Calculated properties

Crystal & Space group & System & Method & Volume [Å³/atom] & observed \\
\hline
24R-SiC & R3m & -1.5% biaxial strain in the (0001) plane & Tersoff (force field) & 10.1 & unstrained SiC (24-layer polytype, R3m): volume = 10.37 Å³/atom (diffraction) \\
CoPtSi$_{2}$ & Pmc2$_{1}$, #26 & - & r2SCAN & 13.2 & - \\
CaSr$_{4}$ & R$\bar{3}$m, #166 & - & PET-OMAD-S (machine-learned potential) & 49.4 & - \\
Cs$_{2}$LiGaCl$_{6}$ & P4/mmm, #123 & - & PBE & 28.7 & - \\
Co$_{5}$Ni & P2/m, #10 & biaxial ε$_{∥}$ = -0.75%, (001) plane & PBEsol & 10.3 & - \\
InGa$_{3}$N$_{4}$ & P3m1, #156 & [0001] axis strained uniaxially by -3% & GFN1-xTB (tight binding) & 13.7 & - \\
SrZrO$_{3}$ & Amm2, #38 & under 1.5 GPa pressure & PBEsol & 14.0 & SrZrO3 (Pnma) at ambient pressure: volume = 13.79 Å³/atom (diffraction) \\
Ca$_{2}$Au$_{2}$Pb & P4/mbm, #127 & [110] axis strained uniaxially by -1% & MACE-MPA-0 (machine-learned potential) & 25.6 & unstrained Ca2Au2Pb (P4/mbm): volume = 24.72 Å³/atom (293 K, diffraction) \\
AsGa$_{3}$N$_{4}$ & P3m1, #156 & - & r2SCAN & 12.5 & - \\
zinc-blende SnGe & - & biaxial ε$_{∥}$ = -3%, (001) plane & PBEsol & 27.6 & - \\
W$_{3}$MoS$_{8}$ & Imm2, #44 & - & PET-MAD-S 1.6+D3(BJ) (machine-learned potential) & 17.9 & - \\
Rb$_{2}$Sb$_{2}$Fe$_{2}$O$_{7}$ & P$\bar{3}$m1, #164 & - & PBE+U & 20.7 & - \\